First-principles data

Formula; Symmetry; Case; Functional; Remark; Result; measured
ZrGe5N8; I-4; neutral Ge vacancy (site 1 of 2), 28-atom cell; GW (G0W0@r2SCAN); -; "calculated maximum bandgap in the neighbourhood of the Fermi energy 0.891 eV; calculated E_gap (HOMO-LUMO) 0.891 eV"; -
titanite-type CaGe2O5; No. 15; Bi incorporated on the Ca sublattice, 1 out of 4; HSE06; -; "calculated maximum bandgap in the neighbourhood of the Fermi energy 4.535 eV; calculated E_gap (HOMO-LUMO) 0.000 eV"; -
stannite Cu2CdGeTe4; -; Mg incorporated on the Cu sublattice, 1 out of 8; HSE06; doubtful; calculated maximum bandgap in the neighbourhood of the Fermi energy 0.568 eV; -
ordered In0.4Al0.6As; No. 8; -; LDA; -; "calculated maximum bandgap in the neighbourhood of the Fermi energy 0.719 eV; calculated E_gap (HOMO-LUMO) 0.719 eV"; -
ordered In0.75Ga0.25Se0.25S0.75; No. 6; Pb incorporated on the In sublattice (next to 1 In and 3 S), 1 out of 12; HSE06; -; "calculated maximum bandgap in the neighbourhood of the Fermi energy 1.002 eV; calculated E_gap (HOMO-LUMO) 0.560 eV; total spin magnetic moment of the cell 1 μ_B; largest atomic spin magnetic moment 0.185 μ_B"; -
La2ZrTiO7; No. 74; -; OFR2; -; "calculated maximum bandgap in the neighbourhood of the Fermi energy 3.193 eV; calculated E_gap (HOMO-LUMO) 3.193 eV"; -
Cs2CdS2; Ibam; -; HSE06; -; "calculated maximum bandgap in the neighbourhood of the Fermi energy 3.268 eV; calculated E_gap (HOMO-LUMO) 3.268 eV"; -
In4NP2As; P1; Pb substituting for In (site 3 of 4), 1 in 16; PBEsol; -; "calculated maximum bandgap in the neighbourhood of the Fermi energy 0.664 eV; calculated E_gap (HOMO-LUMO) 0.000 eV"; -
Ti3SiO8; P2/m; neutral Ti-on-Si antisite, 48-atom cell; LC-ωPBE; -; "calculated maximum bandgap in the neighbourhood of the Fermi energy 8.689 eV; calculated E_gap (HOMO-LUMO) 8.689 eV"; -
Pb6SeTe5; No. 47; P incorporated on the Te sublattice (site 3 of 3), 1 out of 10; SCAN+rVV10; -; "calculated maximum bandgap in the neighbourhood of the Fermi energy 0.717 eV; calculated E_gap (HOMO-LUMO) 0.000 eV"; -
GaAl2N3; No. 12; C incorporated on the N sublattice (site 1 of 4), 1 out of 18; r2SCAN+D3(BJ)-ATM; -; "calculated maximum bandgap in the neighbourhood of the Fermi energy 3.048 eV; calculated E_gap (HOMO-LUMO) 0.000 eV"; GaAl2N3 (alloy, P63mc): band gap 4.87 eV (film, optical transmittance and reflectance)
ordered Mg0.5Cd0.5Te; No. 160; -; PBEsol; -; "calculated maximum bandgap in the neighbourhood of the Fermi energy 1.217 eV; calculated E_gap (HOMO-LUMO) 1.217 eV"; -
low-pressure Mg3BN3; -; Zn incorporated on the Mg sublattice (4-fold site), with 4.17% zinc; HSE06; -; "calculated maximum bandgap in the neighbourhood of the Fermi energy 2.541 eV; calculated E_gap (HOMO-LUMO) 2.541 eV"; -
ZrSiO4; I41/amd; Pd substituting for Si, 1 in 6; WC; -; "calculated maximum bandgap in the neighbourhood of the Fermi energy 2.294 eV; calculated E_gap (HOMO-LUMO) 0.711 eV"; undoped ZrSiO4 (I41/amd): band gap 7.1 eV (estimate from synchrotron-excited luminescence spectra)
In2GaAl3As6; P31m; neutral In-on-Al antisite, 36-atom cell; GW (G0W0@PBE); -; "calculated maximum bandgap in the neighbourhood of the Fermi energy 1.350 eV; calculated E_gap (HOMO-LUMO) 1.350 eV"; -
Cd12SnSi11P18As6; No. 1; -; HISS; -; "calculated maximum bandgap in the neighbourhood of the Fermi energy 2.183 eV; calculated E_gap (HOMO-LUMO) 2.183 eV"; -
Ba2LaRuO6; No. 148; -; revTPSS; not the ground state; "calculated maximum bandgap in the neighbourhood of the Fermi energy 0.394 eV; calculated E_gap (HOMO-LUMO) 0.394 eV"; -
thortveitite-type Y2Si2O7; -; -; BEEF-vdW; -; "calculated maximum bandgap in the neighbourhood of the Fermi energy 5.032 eV; calculated E_gap (HOMO-LUMO) 5.032 eV"; -
Zn3In2Ge3N8; No. 6; -; HSE06; -; "calculated maximum bandgap in the neighbourhood of the Fermi energy 1.329 eV; calculated E_gap (HOMO-LUMO) 1.329 eV"; -
Ag2CdSiS3Se; Cm; As substituting for Se, 1 in 4; HSE06; doubtful; calculated maximum bandgap in the neighbourhood of the Fermi energy 0.900 eV; -
Ga6AlSb7; No. 1; -; HSE06; -; "calculated maximum bandgap in the neighbourhood of the Fermi energy 1.025 eV; calculated E_gap (HOMO-LUMO) 1.025 eV"; -
WAlO4; C2/m; -; HSEsol; -; "calculated maximum bandgap in the neighbourhood of the Fermi energy 2.306 eV; calculated E_gap (HOMO-LUMO) 2.306 eV"; -
ordered In0.75Ga0.25Se0.5S0.5; No. 8; neutral S self-interstitial, supercell of 24 atoms; HSE06+D3(BJ); -; "calculated maximum bandgap in the neighbourhood of the Fermi energy 1.942 eV; calculated E_gap (HOMO-LUMO) 1.942 eV"; -
stannite Cu2CdSnSe4; I-42m; -; HSE12s; doubtful; calculated maximum bandgap in the neighbourhood of the Fermi energy 0.820 eV; band gap 0.96 eV (tetragonal)
K2FeO6I; No. 225; -; r2SCAN+rVV10; not the ground state; "calculated maximum bandgap in the neighbourhood of the Fermi energy 0.642 eV; calculated E_gap (HOMO-LUMO) 0.642 eV"; -
Ba2LaNbO6; No. 12; Mn incorporated on the Nb sublattice, 1 out of 4; vdW-DF; -; "calculated maximum bandgap in the neighbourhood of the Fermi energy 1.126 eV; calculated E_gap (HOMO-LUMO) 0.028 eV"; -
Sr4NiO6; No. 167; -; HSE06; doubtful; calculated maximum bandgap in the neighbourhood of the Fermi energy 2.904 eV; -
MgPb4S5; No. 71; -; GW (G0W0@r2SCAN); -; "calculated maximum bandgap in the neighbourhood of the Fermi energy 0.934 eV; calculated E_gap (HOMO-LUMO) 0.934 eV"; -
Ga2Al3P4As; Imm2; -; MS-B86bl; -; "calculated maximum bandgap in the neighbourhood of the Fermi energy 1.783 eV; calculated E_gap (HOMO-LUMO) 1.783 eV"; -
Ga2Te5; No. 87; Co incorporated on the Te sublattice (4-fold site), 1 out of 20; HSE06; -; "calculated maximum bandgap in the neighbourhood of the Fermi energy 1.256 eV; calculated E_gap (HOMO-LUMO) 1.256 eV; total spin magnetic moment of the cell 1 μ_B; largest atomic spin magnetic moment 1.421 μ_B"; Ga2Te5 (I4/m): smallest direct gap 1.36 eV (film, optical absorption corrected for scattering)
Zn3In2Se6; No. 146; -; HSE06; -; "calculated maximum bandgap in the neighbourhood of the Fermi energy 1.881 eV; calculated E_gap (HOMO-LUMO) 1.881 eV"; -
Cs2Co3S4; No. 12; Rb incorporated on the Cs sublattice, 1 out of 8; r2SCAN+rVV10; -; "calculated maximum bandgap in the neighbourhood of the Fermi energy 0.450 eV; calculated E_gap (HOMO-LUMO) 0.450 eV"; -